Calculated properties

At the revPBE level, natalyite (NaVSi<sub>2</sub>O<sub>6</sub>) shows an effective isotropic shear modulus μ of 64.9 GPa, a Young's modulus of a randomly oriented polycrystal of 162 GPa, an isotropic Poisson ratio ν of 0.248, a C<sub>11</sub> of 193 GPa, a C<sub>12</sub> of 79.4 GPa and a C<sub>13</sub> of 45.4 GPa.
At the MS2 level, silver orthoperiodate (R-3c) shows a V/N of 13.5 Å³ per atom. Experiment gives it a volume of 13.63 Å³/atom (diffraction).
At the revPBE+D3 level, rutile tin dioxide (P4<sub>2</sub>/mnm) shows an effective isotropic shear modulus μ of 83.6 GPa, a Young's modulus of a randomly oriented polycrystal of 217 GPa, an isotropic Poisson ratio ν of 0.299, a C<sub>11</sub> of 215 GPa, a C<sub>12</sub> of 157 GPa and a C<sub>13</sub> of 133 GPa. Measurements on it find a shear modulus of 101.7 GPa, a Young's modulus of 263 GPa (298 K), a Poisson's ratio of 0.29 (single crystal, Voigt-Reuss-Hill average of ultrasonic elastic constants), a C11 of 262 GPa (single crystal, ultrasonic pulse superposition), a C12 of 177.2 GPa (cassiterite (rutile structure), 298 K) and a C13 of 155.5 GPa (cassiterite (rutile structure), 298 K).
According to LDA, chalcocyanite (copper sulfate) has a V/N of 10.8 Å³ per atom. When CuSO4 (Pnma) is measured, the volume is 11.30 Å³/atom (diffraction).